First-principles data

PBEsol run on tetragonal O3W (space group #129), under biaxial strain of -1.5% in the (110) plane (remark: without LO-TO splitting) finished: top optical phonon = 1088 cm-1
rigid-ion Morse (force field) run on Al2O3 (space group #160), under biaxial strain of -0.75% in the (0001) plane finished: volume = 9 Å³/atom; vs experimental value: unstrained Al2O3 (R-3c): volume = 8.47 Å³/atom (diffraction)